Experimentally, unstrained Hf2SSe3 (alloy, P-3m1) has a band gap of 1.35 eV (300 K, optical absorption edge). At the HSE06 level, Hf2SSe3 in P3m1 (-1.2% uniaxial strain along [11-20]) shows a theoretical VBM–CBM gap of 0.9 eV.
According to PBEsol, NiAgCu2 in P2 (+4.5% biaxial strain in the (001) plane, other dimensions held) has a theoretical VBM–CBM gap of 0.0 eV.